DFT-r2SCAN run on CaMgNbN3 (C2, no. 5) finished: directionally averaged hole effective mass (harmonic mean) = 0.617 mₑ
DFT-PBEsol run on Sc2HfInC (P4/mmm, no. 123), neutral Hf-on-In antisite defect, supercell of 30 atoms finished: average DOS within approximately ±0.4 eV of the Fermi level = 0.583 states/eV per atom
PET-OMat-S (machine-learned potential) run on Ag3Rh3Co6Al4 (Cm, no. 8) finished: GH = 57.08 GPa, Hill-averaged Young's modulus = 152.0 GPa, maximum phonon frequency at Γ (simulation cell) = 334.9 1/cm, polycrystalline Poisson's ratio ν (Hill average) = 0.331, isotropic aggregate VP = 5.188 km/s, polycrystalline shear wave velocity = 2.606 km/s
DFT (LDA) run on ScPo (P6_3/mmc, no. 194) finished: atomic volume = 26.5 Å³/atom [expt.: volume = 26.50 Å³/atom (diffraction)]